First-principles data

Q: What does DFT-PBEsol give for a two-dimensional crystal of 3R-niobium(IV) selenide (1-layer)?
A: The electron work function is 5.6 eV.
Measurements on NbSe2 (P63/mmc) find a work function of 5.9 eV.

Task: estimate the DFT-PBEsol result for the point defect Mn(Ag) in Li2AgP (P63/mmc, hexagonal) (substitution level 1/6).
Answer: DOS within ~0.4 eV of EF 0.196 states/eV per atom, spin polarisation in the vicinity of the Fermi level -53.85 %, total spin moment per cell 4.02 μB and maximum spin magnetic moment on a single atom 3.427 μB